DFT results

MnSb2O6 [P-31m] was studied in r2SCANh, where its calculated largest gap near E_F equals 2.190 eV, its calculated energy of the lowest unoccupied state relative to the highest occupied state equals 2.190 eV and its largest on-site spin moment equals 4.529 μB. In experiments on MnSb2O6 (P321), the band gap is 1.78 eV (nanostructure, photoacoustic spectroscopy) and the ordered moment is 4.12 μB (for Mn, 6 K, neutron powder diffraction). rhombohedral La2ZnCrO6 [R-3] was studied in mBJ, where its calculated largest gap near E_F equals 2.184 eV and its calculated energy of the lowest unoccupied state relative to the highest occupied state equals 0.000 eV. Within DD-r2SCANH, a neutral S-on-Pt antisite (site 2 of 2) in HfSn2Pt2S10 [P3m1] (45-atom cell) is found to have a calculated largest gap near E_F of 0.934 eV and a calculated energy of the lowest unoccupied state relative to the highest occupied state of 0.934 eV. The point defect Hf_Y in monoclinic YS2 [C2/m] (sublattice concentration 1/8) was studied in DFT (LDA), where its calculated largest gap near E_F equals 1.464 eV and its calculated energy of the lowest unoccupied state relative to the highest occupied state equals 0.000 eV.